DFT results

[MACE-MPA-0 (machine-learned potential)] AlSrGe (space group P-6m2), in the unit cell of BaAlGe: frequency of the lowest Γ-point optical mode (negative values denote imaginary frequencies) = -73.17 1/cm
[optB86b-vdW] Sn2ZnNi (space group P-3m1): computed electronic band gap = 0.00 eV
[DFT-PBEsol] TiCo2RuSi8 (space group P4/mmm): formation energy from the elements = -0.44 eV/atom
[DFT-PBE] Sn3GeSi2N8 (space group Pm), +0.75% [010] uniaxial strain: computed smallest valence-to-conduction band gap at the same k-point = 1.066 eV
[r2SCAN+D3(BJ)] ScCuAsCl (space group R3m) (remark: doubtful): electronic density of states near the Fermi level (within about 0.2 eV) = 0.470 states/eV per atom
[MACE-MPA-0+D3(BJ) (machine-learned potential)] wurtzite MgTe (space group P63mc), (0001)-plane biaxial strain: -3%: average volume per atom = 31.9 Å3/atom [measured: unstrained MgTe (P63mc): volume 33.00 Å³/atom (diffraction)]
[DFT-r2SCAN] AlYO3 (space group R-3c): CBM effective mass = 1.02 mₑ
[RPBE] Sn3AlBa4 (space group Pmm2), (001)-plane biaxial strain: +1.2%: average volume per atom = 41.9 Å3/atom
[PET-OMat-S (machine-learned potential)] InAlB2Sb4 (space group P-4m2), (110)-plane biaxial strain: -1%: energy difference ΔE with respect to the unstrained lattice = 1.701 meV per atom, average of the two in-plane principal stresses (tension taken as positive) = -1.006 GPa
[PW91] MgZn3O4 (space group P3m1) (remark: doubtful: it includes the strain energy of another functional's geometry): formation energy from the elements = -1.84 eV/atom
[DFT-PBE] TaTiN2 (space group Imm2): formation energy from the elements = -1.29 eV/atom
[HSE06@PBE] Mo2S3Te (space group P3m1): computed smallest valence-to-conduction band gap at the same k-point = 1.497 eV